Computed values

| compound | space group | case | observed | method | remark | result |
|---|---|---|---|---|---|---|
| RbLi2PBr6 | No. 148 | - | - | DFT-PBEsol | - | volume 30.5 Å³/atom |
| GaAl3Sb3As | Pmm2 | +0.75% biaxial strain in the (100) plane | - | PBE0-1/3 | - | calculated smallest direct gap 2.334 eV; energy relative to the unstrained cell 1.281 meV/atom; mean in-plane stress, positive in tension 0.997 GPa |
| L10 MnPd | P4/mmm | +3% uniaxial strain along [001] | - | DFT (LDA) | - | net moment 0.00 μB/atom |
| PtIrSi | No. 129 | on the lattice of PtNiSi | - | r2SCAN+rVV10 | - | density of states within about 0.2 eV of the Fermi level 0.389 states/eV per atom |
| TaWSe3Te | P3m1 | -1.5% biaxial strain in the (0001) plane | - | rSCAN | - | density of states within about 0.2 eV of the Fermi level 0.568 states/eV per atom |
| CSi11 | No. 115 | - | - | DFT (LDA) | - | density of states within about 0.4 eV of the Fermi level 0.057 states/eV per atom |
| CaO3 | No. 41 | +0.5% biaxial strain in the (001) plane | - | SevenNet-0 (machine-learned potential) | - | energy relative to the unstrained cell 0.185 meV/atom; mean in-plane stress, positive in tension 0.457 GPa |
| CdLa2PbO6 | No. 146 | - | - | DFT-r2SCAN | - | lowest optical phonon at the zone centre (negative if imaginary) 107.6 cm⁻¹; mean electronic relative permittivity 4.932; long-wavelength refractive index (mean over directions) 2.221; birefringence (extraordinary less ordinary index) -0.080 |
| TiSnTaSe6 | No. 156 | -1% biaxial strain in the (10-10) plane | - | r2SCAN+D3(BJ) | - | density of states within about 0.2 eV of the Fermi level 0.323 states/eV per atom; energy relative to the unstrained cell 1.279 meV/atom; mean in-plane stress, positive in tension -0.891 GPa |
| MoSbBi | No. 139 | - | - | rVV10 | - | energy of formation 0.12 eV/atom |
| RbKMgGeO4 | No. 82 | - | - | r2SCAN+D3(BJ)-ATM | - | hole mass (harmonic mean over directions) 2.731 m_e; highest zone-centre vibration of the computed cell 808.0 cm⁻¹; energy of mixing from K2MgGeO4 and Rb2MgGeO4 in the I-4 structure 11.99 meV/atom |
| BaSrTiNbO6 | No. 216 | on the lattice of BaSrZrNbO6 | - | DFT-r2SCAN | - | phonon-limited resistivity at 300 K 40.1 μΩ cm |
| Hf4CN3 | No. 47 | - | - | r2SCAN-L | - | energy of formation -1.73 eV/atom |
| Cu2ZnI3Cl | No. 8 | - | - | DFT-PBEsol | - | volume 27.8 Å³/atom |
| Ga5Al3Sb2As6 | No. 38 | - | - | DFT-r2SCAN | - | mean electron mass 0.09 m_e |
| MoNi2 | No. 63 | - | - | DFT-HSE06 | - | density of states within about 0.2 eV of the Fermi level 0.549 states/eV per atom |
| Ba2IrNiO6 | No. 225 | +3% biaxial strain in the (001) plane | - | DFT-HSE06 | doubtful: two programs disagree under PBEsol | density 7.696 g/cm³; mean distance to the nearest neighbour 2.122 Å; shortest distance from O to its first shell of neighbours 1.909 Å; longest distance from O to its first shell of neighbours 2.193 Å; strain normal to the (001) plane -2.516 % |
| Ba2ZrTiN4 | P4mm | +1.2% biaxial strain in the (001) plane | - | DFT (LDA) | - | lowest optical phonon at the zone centre (negative if imaginary) 79.12 cm⁻¹ |
| Mo3B4 | No. 71 | on the lattice of Ta3B4 | - | DFT-r2SCAN | - | density of states within about 0.2 eV of the Fermi level 0.482 states/eV per atom |
| Cs2Be2BrCl5 | No. 8 | - | - | DFT-r2SCAN | - | mean electron mass 0.41 m_e |
| rock salt indium(III) arsenide | No. 225 | -2% biaxial strain in the (001) plane | - | GFN1-xTB (tight binding) | - | lowest optical phonon at the zone centre (negative if imaginary) 201.5 cm⁻¹ |
| ScPt2In | No. 63 | - | - | DFT-r2SCAN | - | phonon-limited resistivity at 300 K 20.8 μΩ cm |
| HfSnSe2Te2 | C2/m | +2% biaxial strain in the (100) plane, other dimensions held | - | DFT (LDA) | - | density of states within about 0.2 eV of the Fermi level 0.501 states/eV per atom |
| C54 titanium digermanide | No. 70 | -0.5% biaxial strain in the (001) plane | unstrained TiGe2 (Fddd): band gap = 0 eV (metallic, no gap) | MS-PBEl | - | calculated band gap 0.00 eV |
| CsC2O2 | C2/m | -1.2% uniaxial strain along [010] | - | DFT-PBEsol | - | lowest optical phonon at the zone centre (negative if imaginary) 53.12 cm⁻¹; mean electronic relative permittivity 2.777; long-wavelength refractive index (mean over directions) 1.666 |
| Cu2YBiO6 | R3 | - | - | r2SCAN+rVV10 | doubtful | mean electron mass 1.07 m_e |
| Ru4Al3Ge | No. 229 | - | - | DFT-r2SCAN | - | volume 13.3 Å³/atom |
| CsSrInBr6 | No. 149 | - | - | optB88-vdW | doubtful: it relaxed to a cell whose proportions differ from the given one's by over 8% | mean electron mass 0.63 m_e |
| MgZn2O3 | No. 156 | +4.5% biaxial strain in the (0001) plane | MgZn2O3 (alloy, P63mc): band gap = 3.99 eV (film, optical transmission) | CAM-B3LYP | - | calculated band gap 5.91 eV |
| Sr4SeS2Te | No. 47 | - | - | DFT-r2SCAN | - | energy of formation -2.29 eV/atom |
| La2Al2S | No. 166 | - | - | DFT-PBEsol | - | volume 24.6 Å³/atom |
| CeCuOS | No. 129 | - | - | DFT-r2SCAN | - | net moment 0.25 μB/atom |